First-principles data

* delafossite CuGaO2 (space group R-3m), Na substituting for Ga, 25% Na: CAM-B3LYP (remark: doubtful) calculated largest energy gap near the Fermi level 1.831 eV [measured: undoped CuGaO2 (R-3m): band gap 2.55 eV (powder, optical absorption)]
* pyrochlore lanthanum zirconium oxide: AM05 calculated largest energy gap near the Fermi level 4.030 eV, calculated energy gap between occupied and unoccupied states 4.030 eV
* Li2YScSe4 (space group P2/m), Hf substituting for Sc, 1 in 4: hybrid DFT (HSE06) calculated largest energy gap near the Fermi level 2.015 eV, calculated energy gap between occupied and unoccupied states 0.000 eV
* K6MnTe4 (space group P63mc), gallium substitutional on manganese (Ga_Mn), site fraction 1/4: DFT (r2SCAN) (remark: doubtful: the moment doesn't fit the electron count, so bands are partly filled on this k-mesh) calculated largest energy gap near the Fermi level 1.220 eV, calculated energy gap between occupied and unoccupied states 0.000 eV